Simulation summary

LDA run on Sr2ZnN2 (space group I4/mmm), -2% biaxial strain in the (100) plane finished: energy difference ΔE with respect to the unstrained lattice = 8.641 meV/atom, half-trace of the in-plane stress tensor (compression negative) = -3.921 GPa
PBE run on ordered Mo₀.₅W₀.₅Te₂ (space group P6̄m2) (remark: doubtful: it includes the strain energy of another functional's geometry) finished: enthalpy of formation = -0.16 eV per atom
LDA run on Sr2TiNbO6 (space group P4/mmm) (remark: doubtful: it includes the strain energy of another functional's geometry) finished: enthalpy of formation = -3.42 eV per atom
LDA run on β-NaFeO2-type ZnGeN₂, (001) plane strained biaxially by +1.5% finished: calculated E_gap = 1.98 eV [expt.: unstrained ZnGeN2 (orthorhombic, Pna21): band gap = 3.3 eV (direct)]
HSE06@PBE run on ordered Sn₀.₅Si₀.₅O₂ (space group Pc), +1% [010] uniaxial strain finished: calculated E_gap = 4.95 eV
PBEsol run on lead zirconium tin oxide (Pb₂ZrSnO₆) (space group Amm2) finished: directional harmonic mean hole mass ⟨1/mh*⟩⁻¹ = 0.638 mₑ
HSE06@PBE run on potassium selenide (K₂Se₃) (space group Cmc2₁), (010) plane strained biaxially by -2% finished: calculated E_gap = 1.36 eV
MACE-MPA-0+D3(BJ) (machine-learned potential) run on Sr4Sb2O (space group I4/mmm), on the lattice of Ba4Sb2O (remark: without LO-TO splitting) finished: highest Γ-point phonon frequency = 207 cm^-1
PBEsol run on intermetallic Ga₁₂PbSn (space group P4/mmm), at 6 GPa (remark: doubtful) finished: density of states N(E) averaged over approximately EF ± 0.4 eV = 0.495 states/eV per atom
LDA run on In₂AlAs₂Sb (space group Imm2), (010) plane strained biaxially by +2.4% finished: calculated E_gap = 0.00 eV
r2SCAN run on ThCN (space group C2/m), +2% biaxial strain in the (100) plane finished: first-shell C bond distance (max.) = 1.253 angstrom
PBE run on HfSi (space group Cmmm) finished: calculated density = 9.679 g cm⁻³, mean nearest-neighbour distance = 2.720 angstrom, lattice parameter along the a axis = 3.893 angstrom, lattice constant b = 4.792 angstrom, cell parameter along the c axis = 3.800 angstrom, average distance from the Hf site to its 12 nearest neighbors = 2.955 angstrom [expt.: HfSi (FeB type, Pnma): density = 10.27 g/cm³]
PBE run on HgGaSSe, sheet, +2% in-plane biaxial strain (remark: doubtful) finished: WF = 6.15 eV
PBEsol run on Ta2Nb2CN3 (space group Cm) finished: enthalpy of formation = -0.68 eV per atom
PBE run on ScBN₂ (space group C2/m), (001) plane strained biaxially by +2.4% finished: density of states N(E) averaged over approximately EF ± 0.2 eV = 0.081 states/eV per atom, energy difference ΔE with respect to the unstrained lattice = 15.93 meV/atom, half-trace of the in-plane stress tensor (compression negative) = 11.15 GPa
GW (G0W0@PBE) run on Ca₃AsSb (space group Pmm2), (001) plane strained biaxially by -1% finished: calculated direct band gap = 1.562 eV
PBE run on CoPd (space group P-3m1) finished: atomic volume = 13.3 Å^3/atom
PBE run on ordered Hf₀.₇₅Zr₀.₂₅O₂ (space group Pmm2), (100) plane strained biaxially by +1.2% finished: lattice parameter along the a axis = 3.564 angstrom, lattice constant b = 7.280 angstrom, cell parameter along the c axis = 5.305 angstrom, calculated density = 9.105 g cm⁻³, mean nearest-neighbour distance = 2.061 angstrom, shortest center-to-vertex distance in the Zr coordination polyhedron = 2.063 angstrom
PET-MAD-S 1.6 (machine-learned potential) run on Na₂LiSb₃S₆ (space group P2/m) finished: VRH shear modulus G = 33.14 GPa, E_Hill = 84.23 GPa, Poisson's ratio (Hill) = 0.271, longitudinal wave velocity of the polycrystalline aggregate = 5.102 km/s, transverse wave speed cT in a polycrystalline solid = 2.860 km/s, ΘD (elastic) = 344.3 K
MACE-MPA-0 (machine-learned potential) run on aluminum antimonide (AlSb) (space group F4̄3m), +1% [111] uniaxial strain finished: atomic volume = 30.1 Å^3/atom [expt.: unstrained AlSb (F-43m): volume = 28.86 Å³/atom (diffraction)]
PBEsol run on Li3SeS2 (space group P4/mmm) finished: density of states N(E) averaged over approximately EF ± 0.2 eV = 0.293 states/eV per atom
r2SCAN run on HgBa2Ca2Zn3O8 (space group P4/mmm), +0.8% uniaxial strain along [100] finished: density of states N(E) averaged over approximately EF ± 0.4 eV = 0.120 states/eV per atom
PET-MAD-S 1.6 (machine-learned potential) run on Zr₃Si₃N₈ (space group P6̄) finished: atomic volume = 13.5 Å^3/atom
PET-OMat-S (machine-learned potential) run on intermetallic ErRePt₄ (space group F4̄3m) (remark: without LO-TO splitting) finished: highest Γ-point phonon frequency = 258 cm^-1